Task: estimate the DFT-PBEsol result for permingeatite (Cu3SbSe4) (+4.5% shear strain between [110] and [001]).
Answer: calculated bandgap energy 0.0 eV
In the lab, unstrained Cu3SbSe4 (I-42m) shows a band gap of 0.31 eV.

Q: What does PBE0 give for ordered Cd0.5Hg0.5Se (P-4m2) (-4.5% biaxial strain in the (001) plane, other dimensions held)?
A: The calculated bandgap energy is 1.1 eV.

Task: estimate the HSEsol result for ordered WSe0.5Te1.5 (P3m1) (+3.6% biaxial strain in the (0001) plane).
Answer: calculated bandgap energy 0.6 eV

Task: estimate the SCAN result for Zr6CN3 (R3) (-4.5% biaxial strain in the (0001) plane).
Answer: calculated bandgap energy 0.0 eV

Q: What does vdW-DF give for AlB3N4 (P-6m2)?
A: The calculated bandgap energy is 2.5 eV.

Q: What does DFT-PBE give for cinnabar-type mercury telluride?
A: The calculated bandgap energy is 0.5 eV.
When HgTe (phase not stated) is measured, the band gap is 0.0 eV (zero-gap material).

Q: What does DFT-PBE give for ordered Hf0.5Ti0.5O2 (P4/mmm)?
A: The calculated bandgap energy is 1.4 eV.
Experimentally, Hf0.5Ti0.5O2 (orthorhombic, Pbcn) has an optical gap of 3.42 eV (film, as deposited, indirect allowed transition, XPS Hf:Ti 0.48:0.52, optical absorption).

Task: estimate the WC result for HgCd2S2Se (P3m1) (-2.4% biaxial strain in the (0001) plane) (remark: doubtful: the gap is so narrow that the bands may be crossed or inverted).
Answer: calculated bandgap energy 0.1 eV

Q: What does PBE0 give for trigonal tellurium (at 8 GPa)?
A: The calculated bandgap energy is 0.0 eV.
Experiment gives Te (hexagonal, P3121) at ambient pressure a band gap of 0.33 eV.

Q: What does DFT-PBE give for ordered Sn0.75Si0.25O2 (Immm)?
A: The calculated bandgap energy is 1.5 eV.

Task: estimate the DFT-PBE result for La2V2O9 (C2/m) (at 2.5 GPa) (remark: doubtful: the k-points may have missed a band edge, or a crossing of bands).
Answer: calculated bandgap energy 0.0 eV

Q: What does PBEsol+D3 give for GeSi3C6 (Cm)?
A: The calculated bandgap energy is 0.0 eV.